{"formula": "alpha-cristobalite GeO2", "sg": "P41212", "xc": "r2SCAN meta-GGA", "average high-frequency dielectric constant": 2.776, "directionally averaged long-wavelength refractive index": 1.666, "birefringence Δn (ne − no)": -0.005, "observed": "GeO2 (P42/mnm): electronic permittivity = 4.1 (in the basal plane); GeO2 (hexagonal, P3121): size of the birefringence = 0.04; GeO2 (quartz, P3121): refractive index = 1.735"}
{"formula": "At2Cs2ORb2", "sg": "#139", "xc": "DFT-LDA", "remark": "doubtful", "average high-frequency dielectric constant": 3.411, "directionally averaged long-wavelength refractive index": 1.847}
{"formula": "Al2AsSb", "sg": "R3m", "xc": "RPA@r2SCAN", "ΔHf [eV atom⁻¹]": -0.46}
{"formula": "CdI2-type SiS2", "sg": "P-3m1", "case": "+2.25% uniaxial strain along [11-20]", "xc": "rev-vdW-DF2", "lowest Γ-point phonon frequency excluding acoustic modes (imaginary reported as negative) [1/cm]": 223.9}
{"formula": "BBe2F2FrO3", "sg": "#155", "case": "+2% biaxial strain in the (0001) plane, other dimensions held", "xc": "HSE06+BSE", "binding energy of the first direct exciton [eV]": 0.973, "index of refraction at 589 nm (excitons included)": 1.584}
{"formula": "Ba2Nb2O7", "sg": "#12", "xc": "r2SCAN meta-GGA", "⟨d⟩ from the Ba site to its 6 NNs [Å]": 2.679}
{"formula": "O4Rb2SbTl", "sg": "#44", "case": "on the lattice of Rb2TlPO4", "xc": "PBEsol0", "calculated energy gap [eV]": 4.68}
{"formula": "FeGaMn4", "sg": "#12", "xc": "GGA-PBEsol", "remark": "doubtful", "calculated energy gap [eV]": 0.00}
{"formula": "C3Hf3Ta2V", "sg": "#156", "xc": "GGA-PBEsol", "density of electronic states g(E) within roughly 0.2 eV on either side of the Fermi level [states/eV per atom]": 0.759}
{"formula": "hexagonal diplatinum silicide", "xc": "PET-OMat-S (machine-learned potential)", "lowest Γ-point phonon frequency excluding acoustic modes (imaginary reported as negative) [1/cm]": 13.11}
{"formula": "ScAuO2", "sg": "R-3m", "case": "+3% biaxial strain in the (0001) plane", "xc": "HSE06 hybrid DFT", "calculated lowest direct bandgap [eV]": 3.122}
{"formula": "Al3BN2P2", "sg": "#115", "case": "at 8 GPa", "xc": "PBE0-1/3", "calculated energy gap [eV]": 2.23}
{"formula": "K2NiF4-type dibarium stannate", "xc": "HSE06+BSE", "index of refraction at 589 nm (excitons included)": 2.138}
{"formula": "Cr2Ti", "sg": "#227", "case": "-1.5% biaxial strain in the (001) plane", "xc": "HSE06 hybrid DFT", "density of electronic states g(E) within roughly 0.2 eV on either side of the Fermi level [states/eV per atom]": 0.332, "E(ε) − E(0) [meV per atom]": 5.173, "mean in-plane stress (negative in compression) [GPa]": -4.661}
{"formula": "hcp elemental lithium", "xc": "GGA-PBEsol", "elastic stiffness c13 [GPa]": 4.56, "elastic stiffness c33 [GPa]": 31.38, "elastic stiffness c44 [GPa]": 4.13, "Poisson's ratio from the Hill-averaged bulk and shear moduli": 0.345, "longitudinal sound speed in the polycrystalline material [km/s]": 5.901, "observed": "Li (Im-3m): Poisson's ratio = 0.381 (acoustic pulse-echo), longitudinal speed of sound = 6030 m/s"}
{"formula": "InLaTe2", "sg": "#160", "case": "+2% uniaxial strain along [11-20]", "xc": "HSE06 hybrid DFT", "calculated lowest direct bandgap [eV]": 1.969}
{"formula": "chalcopyrite CuInS2", "sg": "I-42d", "case": "-3% biaxial strain in the (100) plane, other dimensions held", "xc": "GGA-PBEsol", "lowest Γ-point phonon frequency excluding acoustic modes (imaginary reported as negative) [1/cm]": 61.34}
{"formula": "HfSe2Te2Zr", "sg": "#164", "case": "+0.5% biaxial strain in the (0001) plane", "xc": "optB88-vdW", "V/N [Å^3/atom]": 28.8}
{"formula": "AgAlCu2", "sg": "#187", "xc": "DFT-LDA", "density of electronic states g(E) within roughly 0.2 eV on either side of the Fermi level [states/eV per atom]": 0.214, "Fermi velocity averaged over the Fermi surface [10⁵ m/s]": 9.380}
{"formula": "AgCu2Ta", "sg": "#139", "case": "on the lattice of TaRuCu2", "xc": "r2SCAN meta-GGA", "density of electronic states g(E) within roughly 0.2 eV on either side of the Fermi level [states/eV per atom]": 0.751, "Fermi velocity averaged over the Fermi surface [10⁵ m/s]": 3.370, "directionally averaged bare plasma frequency [eV]": 4.771, "intraband plasma energy for polarisation parallel to the basal plane [eV]": 5.372, "ħω_p,c [eV]": 3.248, "(ρλ)_avg over directions [10⁻¹⁶ Ω m²]": 9.735}
{"formula": "BaGe3Rh", "sg": "#42", "xc": "BEEF-vdW", "density of electronic states g(E) within roughly 0.4 eV on either side of the Fermi level [states/eV per atom]": 0.461}
{"formula": "AsLa2Te", "sg": "#160", "xc": "GGA-PBEsol", "density of electronic states g(E) within roughly 0.2 eV on either side of the Fermi level [states/eV per atom]": 0.671, "Fermi velocity averaged over the Fermi surface [10⁵ m/s]": 3.072, "G_VRH [GPa]": 32.45, "aggregate Young's modulus Y (VRH) [GPa]": 83.29, "elastic stiffness c11 [GPa]": 92.49, "elastic stiffness c12 [GPa]": 41.68}
{"formula": "Hf3SnO8", "sg": "I-42m", "xc": "r2SCAN+rVV10", "V/N [Å^3/atom]": 11.1}
{"formula": "HgSe2Te2Zn3", "sg": "#8", "xc": "DD-r2SCANH", "calculated energy gap [eV]": 1.14}
{"formula": "AgCaCuSi2", "sg": "#119", "case": "at 3 GPa", "xc": "GGA-PBEsol", "lowest Γ-point phonon frequency excluding acoustic modes (imaginary reported as negative) [1/cm]": 113.2}
{"formula": "F6PdPt", "sg": "#148", "xc": "PET-MAD-S 1.6 (machine-learned potential)", "V/N [Å^3/atom]": 13.6, "observed": "volume = 13.11 Å³/atom (diffraction)"}
{"formula": "AlBGa2N4", "sg": "#160", "xc": "GGA-PBEsol", "polycrystalline transverse sound velocity [km/s]": 4.092, "elastic-constant Debye temperature TD [K]": 638.7}
{"formula": "wurtzite-kesterite Ag2S4SiZn", "case": "-3% uniaxial strain along [001]", "xc": "r2SCAN meta-GGA", "lowest Γ-point phonon frequency excluding acoustic modes (imaginary reported as negative) [1/cm]": 33.83}
{"formula": "orthorhombic Ag3Sn", "case": "+2% biaxial strain in the (001) plane, other dimensions held", "xc": "LAK", "density of electronic states g(E) within roughly 0.2 eV on either side of the Fermi level [states/eV per atom]": 0.247}
{"formula": "RuB2", "sg": "Pmmn", "case": "+2.25% shear strain between [001] and [100]", "xc": "WC", "density of electronic states g(E) within roughly 0.2 eV on either side of the Fermi level [states/eV per atom]": 0.210}
{"formula": "S8Ti3Zr", "sg": "#166", "xc": "GFN1-xTB (tight binding)", "V/N [Å^3/atom]": 19.7}
{"formula": "MoP4Re2Ta", "sg": "#156", "xc": "GGA-PBEsol", "remark": "without LO-TO splitting", "highest-frequency Γ mode without LO–TO splitting [1/cm]": 423}